{"compound": "tetragonal AcB2C2", "space_group": "No. 140", "method": "PBEsol, at 300 K with vibrations", "PBEsol volume at 300 K including vibrational effects [Å³/atom]": 12.29}
{"compound": "cubic Tl2Er3Sm3", "space_group": "No. 229", "method": "PBEsol, at 300 K with vibrations", "PBEsol volume at 300 K including vibrational effects [Å³/atom]": 27.63}
{"compound": "cubic terbium dihydride", "method": "PBEsol, at 300 K with vibrations", "PBEsol volume at 300 K including vibrational effects [Å³/atom]": 11.94, "experiment": "volume 12.03 Å³/atom (diffraction)"}
{"compound": "cubic Co4YLu", "space_group": "No. 216", "method": "PBEsol, at 300 K with vibrations", "PBEsol volume at 300 K including vibrational effects [Å³/atom]": 14.48}
{"compound": "tetragonal InAgCuHo", "space_group": "No. 129", "method": "PBEsol, at 300 K with vibrations", "PBEsol volume at 300 K including vibrational effects [Å³/atom]": 18.91}
{"compound": "tetragonal Ga8Pd2Ru6La", "space_group": "No. 139", "method": "PBEsol, at 300 K with vibrations", "PBEsol volume at 300 K including vibrational effects [Å³/atom]": 15.28}
{"compound": "cubic AlZn7", "space_group": "No. 225", "method": "PBEsol, at 300 K with vibrations", "PBEsol volume at 300 K including vibrational effects [Å³/atom]": 14.83}
{"compound": "cubic palladium triphosphide", "space_group": "No. 204", "method": "PBEsol, at 300 K with vibrations", "PBEsol volume at 300 K including vibrational effects [Å³/atom]": 16.83}
{"compound": "cubic Ti4C3N", "space_group": "No. 221", "method": "PBEsol, at 300 K with vibrations", "PBEsol volume at 300 K including vibrational effects [Å³/atom]": 9.83}
{"compound": "monoclinic PdOsP6", "space_group": "No. 12", "method": "PBEsol, at 300 K with vibrations", "PBEsol volume at 300 K including vibrational effects [Å³/atom]": 16.40}
{"compound": "rhombohedral Y2PaC2H3", "space_group": "No. 166", "method": "PBEsol, at 300 K with vibrations", "PBEsol volume at 300 K including vibrational effects [Å³/atom]": 12.35}
{"compound": "orthorhombic Zn2Li", "space_group": "No. 65", "method": "PBEsol, at 300 K with vibrations", "PBEsol volume at 300 K including vibrational effects [Å³/atom]": 14.11}
{"compound": "tetragonal AlLaSi", "space_group": "No. 109", "method": "PBEsol, at 300 K with vibrations", "PBEsol volume at 300 K including vibrational effects [Å³/atom]": 22.47}
{"compound": "rock-salt ZrC", "space_group": "Fm-3m", "method": "PBEsol, at 300 K with vibrations", "PBEsol volume at 300 K including vibrational effects [Å³/atom]": 12.83, "experiment": "volume 12.98 Å³/atom (298 K, diffraction)"}
{"compound": "cubic MgHo3C", "space_group": "No. 221", "method": "PBEsol, at 300 K with vibrations", "PBEsol volume at 300 K including vibrational effects [Å³/atom]": 23.55}
{"compound": "CuSe", "space_group": "F-43m", "method": "PBEsol, at 300 K with vibrations", "PBEsol volume at 300 K including vibrational effects [Å³/atom]": 19.78, "experiment": "CuSe (P63/mmc): volume 19.31 Å³/atom (diffraction)"}